Calculated properties

Within G0W0 with spin-orbit coupling, Al2 O4 Sr1 (P2₁) is found to have a calculated band-gap energy of 7.33 eV. Experimentally, it has a band gap of 6.5 eV.

Within HSE, Ag2 Cd1 Ge1 S4 (Pmn2₁) is found to have a calculated band-gap energy of 1.75 eV. Measurements on Ag2 Cd1 Ge1 S4 (orthorhombic, Pna2_1, Pna21) find a band gap of 2.32 eV.